Simulation summary

chromium(II) fluoride in #14; r2SCAN+U; volume 13.1 Å^3/atom; vs lab value: volume 12.96 Å³/atom (diffraction)
lead hafnate in #55; r2SCAN; isotropic shear modulus 78.9 GPa; E (polycrystalline average) 198 GPa; effective isotropic Poisson ratio 0.255; elastic stiffness coefficient c<sub>11</sub> 201 GPa; elastic stiffness coefficient c<sub>12</sub> 87.5 GPa; elastic stiffness coefficient c<sub>13</sub> 64.2 GPa
Tl<sub>4</sub>PbTe<sub>3</sub> in #140; RPBE; theoretical smallest direct band-gap energy E<sub>g</sub>,dir 0.31 eV; vs lab value: band gap 0.19 eV (tetragonal, single crystal, ellipsometry / UV-vis diffuse reflectance)
delafossite cuprous chromite; AM05 (remark: in its own antiferromagnetic order); net spin moment 0.00 μB/atom